We ran MACE-MPA-0 (machine-learned potential) on spinel cadmium chromium sulfide and found that its volume per atom is 19.6 Å³/atom. Experiment gives it a volume of 19.05 Å³/atom (diffraction).

We ran PBEsol on K2Be2AsSb in P-6m2, No. 187 and found that its compression modulus is 37 GPa.

We ran r²SCAN on indium(III) nitride (InN) (under 4.5 GPa pressure) and found that its volume per atom is 15.2 Å³/atom. In the lab, InN (P63mc) at ambient pressure shows a volume of 15.39 Å³/atom (diffraction).

We ran rev-vdW-DF2 on GaB5N5P in P3m1, No. 156 and found that its volume per atom is 9.3 Å³/atom.

We ran PBEsol on an atomically thin sheet of molybdenum diselenide (MoSe2) and found that its calculated VBM–CBM gap is 1.59 eV.

When Ga4Al4N7Sb in Cm, No. 8 is calculated with PET-OMat-S (machine-learned potential), the formation energy is -0.61 eV atom⁻¹.

When HfSSe in P3m1, No. 156 is calculated with optB88-vdW, the volume per atom is 24.0 Å³/atom.

When Hf2ZrNb2N5 in R-3m, No. 166 is calculated with PBE, the D(E) averaged from about 0.2 eV below to about 0.2 eV above EF is 0.372 states/eV per atom.

We ran B3LYP on GeTiO3 in Pm-3m, No. 221 and found that its calculated VBM–CBM gap is 3.61 eV.

We ran PBE on SrZnOsO4 in I4mm (at 1.5 GPa) and found that its D(E) averaged from about 0.2 eV below to about 0.2 eV above EF is 0.423 states/eV per atom.

We ran PBEsol on tin(IV) sulfide (SnS2) in I4/m, No. 87 (uniaxially strained by +1.5% along [001]) and found that its calculated direct band gap is 0.164 eV. In experiments on unstrained SnS2 (CdI2 type (C6), P-3m1), the smallest direct gap is 2.88 eV (direct transition, optical absorption).

We ran PBE on TcO3 in Pm-3m and found that its compression modulus is 214 GPa.

We ran PBEsol on MnZn3 in P4/mmm (+2.25% biaxial strain in the (100) plane) and found that its D(E) averaged from about 0.4 eV below to about 0.4 eV above EF is 0.472 states/eV per atom and its maximum site-projected spin moment is 2.934 μB. In the lab, unstrained MnZn3 (α) shows an ordered moment of 2.5 μB (for Mn, neutron diffraction).

When SrCaNCl in R3m, No. 160 (biaxially strained by +3.6% in the (0001) plane) is calculated with PBE+D3, the calculated VBM–CBM gap is 2.11 eV.

We ran HSE06@PBE on GeSi5N8 in I-4, No. 82 (biaxially strained by +1% in the (110) plane) and found that its calculated VBM–CBM gap is 4.88 eV.

When YSc4InN6 in Cm, No. 8 (biaxially strained by -1% in the (100) plane) is calculated with r²SCAN, the lattice parameter along the a axis is 14.26 Å, the b-axis lattice constant is 3.230 Å, the c is 6.447 Å, the mass density is 5.363 g/cc, the ⟨dNN⟩ is 2.248 Å and the minimum distance from N to its nearest neighbors is 2.218 Å.